Calculated properties

AgIrO3 (space group P-1) by DFT-r2SCAN → largest spin moment within a sphere 0.57 μB
Fe3AlC (space group R-3m) by DFT-r2SCAN → largest spin moment within a sphere 2.13 μB
tetragonal Ga₄MnHgS₈ (space group P-4, tetragonal) by DFT-r2SCAN → largest spin moment within a sphere 4.24 μB
tetragonal Zn₂Au₃Ti (space group P4/mmm, tetragonal) by DFT-r2SCAN → largest spin moment within a sphere 0.79 μB
AcCrOTe2 (space group C2/m) by DFT-r2SCAN → largest spin moment within a sphere 3.27 μB
rhombohedral CeRbTeS (space group R3m, rhombohedral) by r²SCAN+rVV10 → largest spin moment within a sphere 1.01 μB
tetragonal IrCo₂O₆ (space group P4₂/mnm, tetragonal) by r²SCAN+U → largest spin moment within a sphere 0.25 μB, best other order less best altermagnet -731 meV per magnetic atom
monoclinic TcTlBr₆ (space group C2/m, monoclinic) by r²SCAN+rVV10 → largest spin moment within a sphere 1.83 μB
orthorhombic PtCoV (space group Cmcm, orthorhombic) by DFT-r2SCAN → largest spin moment within a sphere 1.75 μB
monoclinic AuPd₂Mn₂ (space group C2/m, monoclinic) by DFT-r2SCAN → largest spin moment within a sphere 4.13 μB
triclinic FeKRbO₃ (space group P-1, triclinic) by r²SCAN+U → largest spin moment within a sphere 3.13 μB
orthorhombic CuPt₃Mn₂ (space group Pmmm, orthorhombic) by DFT-r2SCAN → largest spin moment within a sphere 4.00 μB
monoclinic Ga₂CoSc₂ (space group C2/m, monoclinic) by DFT-r2SCAN → largest spin moment within a sphere 0.83 μB
monoclinic Mn₃YGe₂ (space group C2/m, monoclinic) by DFT-r2SCAN → largest spin moment within a sphere 3.55 μB
orthorhombic UZnSr₂S₅ (space group Cmc2₁, orthorhombic) by DFT-r2SCAN → largest spin moment within a sphere 1.89 μB, best other order less best altermagnet -0.8 meV per magnetic atom
tetragonal Fe₄VTi₅ (space group P4/mmm, tetragonal) by DFT-r2SCAN → largest spin moment within a sphere 1.81 μB
orthorhombic Ga₃Co₂La (space group Cmcm, orthorhombic) by DFT-r2SCAN → largest spin moment within a sphere 1.46 μB
monoclinic NpMn₂Na₃Se₆ (space group C2/m, monoclinic) by DFT-r2SCAN → largest spin moment within a sphere 4.22 μB
Li4Fe2WTeO12 (space group P1) by r²SCAN+U → largest spin moment within a sphere 3.36 μB
monoclinic Fe₃V₄Zr₂C₃ (space group C2/c, monoclinic) by DFT-r2SCAN → largest spin moment within a sphere 2.66 μB, best other order less best altermagnet -252 meV per magnetic atom
VPdSi (space group Pnma) by DFT-r2SCAN → largest spin moment within a sphere 1.90 μB, best other order less best altermagnet -112 meV per magnetic atom
ScCo2Sn (space group P63/mmc) by DFT-r2SCAN → largest spin moment within a sphere 1.35 μB, best other order less best altermagnet -137 meV per magnetic atom; vs observed: ScCo2Sn (Fm-3m): ordered moment = 0.55 μB (for Co, magnetization at 5 K)
rhombohedral Sc₇FeCl₁₂ (space group R-3, rhombohedral) by DFT-r2SCAN → largest spin moment within a sphere 0.35 μB
rhombohedral VRh₃Na₄S₈ (space group R-3m, rhombohedral) by DFT-r2SCAN → largest spin moment within a sphere 1.72 μB